Measurements on undoped Cu2CdSiS4 (orthorhombic, Pmn21) find a band gap of 2.45 eV. We ran r²SCAN+rVV10 on a substitutional Pt impurity at the Si site (Pt(Si)) in wurtzite-stannite Cu2CdSiS4 (substitution level 1/4) and found that its calculated largest Eg near the Fermi energy is 0.851 eV and its calculated HOMO-LUMO gap is 0.098 eV. When Ga2Te5 (I4/m) is measured, the smallest direct gap is 1.36 eV (film, optical absorption corrected for scattering). We ran hybrid DFT (HSE06) on a substitutional Ir impurity at the Ga site (Ir(Ga)) in digallium pentatelluride (Ga2Te5) [No. 87] (substitution level 1/8) and found that its calculated largest Eg near the Fermi energy is 1.107 eV and its calculated HOMO-LUMO gap is 1.107 eV. When neutral antisite Te on the Se sublattice (Te(Se)) (site 3 of 3) in ZnInGaSe3Te [No. 1] (simulation box of 35 atoms) is calculated with GW (G0W0@r²SCAN), the calculated largest Eg near the Fermi energy is 2.040 eV and the calculated HOMO-LUMO gap is 2.040 eV. When a substitutional Se impurity at the Te site (Se(Te)) in HgZnSTe [No. 186] (substitution level 1/8) is calculated with r²SCAN0, the calculated largest Eg near the Fermi energy is 1.464 eV and the calculated HOMO-LUMO gap is 1.464 eV. We ran hybrid DFT (HSE06) on a substitutional N impurity at the Se site (N(Se)) (next to 1 Ag, 2 Sc and 1 Zr) in ScAgZrSe4 [No. 74] (substitution level 1/32) (remark: doubtful: the k-mesh, or the interpolation on it, may be too coarse) and found that its calculated largest Eg near the Fermi energy is 1.009 eV. As measured, undoped TiO2 (anatase, I41/amd) has a band gap of 3.21 eV. When Na substituting for Ti in ramsdellite TiO2 [Pnma] (1 in 8) is calculated with PBE0, the calculated largest Eg near the Fermi energy is 2.726 eV, the calculated HOMO-LUMO gap is 2.726 eV, the total magnetization of the cell is 3 Bohr magnetons and the highest spin moment of any atom is 1.018 Bohr magnetons. When Ge substituting for Al in AgCd2AlTe4 [I-42m] (1 in 4) is calculated with DFT-PBEsol, the calculated largest Eg near the Fermi energy is 0.228 eV and the calculated HOMO-LUMO gap is 0.000 eV. When Cd2HgO3 [No. 8] is calculated with PBEsol0, the calculated largest Eg near the Fermi energy is 0.879 eV and the calculated HOMO-LUMO gap is 0.879 eV. We ran DFT (r2SCAN) on Zn substituting for Ga (site 2 of 3) in InGa6P7 [P1] (1 in 12) and found that its calculated largest Eg near the Fermi energy is 1.814 eV and its calculated HOMO-LUMO gap is 0.000 eV. We ran hybrid DFT (HSE06) on a substitutional Ga impurity at the Al site (Ga(Al)) in MnAlSi [No. 62] (substitution level 1/8) and found that its calculated largest Eg near the Fermi energy is 1.960 eV and its calculated HOMO-LUMO gap is 1.960 eV. When N substituting for O (site 1 of 3) in Sr2CuSi2O7 [P-421m] (7.14% N) is calculated with TPSSh (remark: doubtful), the calculated largest Eg near the Fermi energy is 2.159 eV. In experiments on Sc0.2Al0.8N (wurtzite, P63mc), the band gap is 5.4 eV (film, optical absorption). When a substitutional Er impurity at the Sc site (Er(Sc)) in ordered Sc0.2Al0.8N [No. 119] (substitution level 1/5) is calculated with MS0 (remark: doubtful), the calculated largest Eg near the Fermi energy is 2.753 eV. When Mg2Zn3S4Se [I-4m2] is calculated with DD-PBE0, the calculated largest Eg near the Fermi energy is 3.884 eV and the calculated HOMO-LUMO gap is 3.884 eV. When a substitutional In impurity at the Mg site (In(Mg)) (6-fold site) in Mg2Mo3O8 [No. 186] (substitution level 1/4) is calculated with hybrid DFT (HSE06) (remark: doubtful: a label or description may not fit the structure that was computed), the calculated largest Eg near the Fermi energy is 1.377 eV and the calculated HOMO-LUMO gap is 0.000 eV. We ran hybrid DFT (HSE06) on a substitutional P impurity at the S site (P(S)) in a sheet of NbS2H (substitution level 1/18) and found that its calculated largest Eg near the Fermi energy is 1.853 eV, its calculated HOMO-LUMO gap is 0.990 eV, its total magnetization of the cell is 1 Bohr magnetons and its highest spin moment of any atom is 0.310 Bohr magnetons. When a neutral Se vacancy in CdZn2S2Se [R3m] (24-atom cell) is calculated with optB88-vdW, the calculated largest Eg near the Fermi energy is 1.387 eV and the calculated HOMO-LUMO gap is 1.387 eV.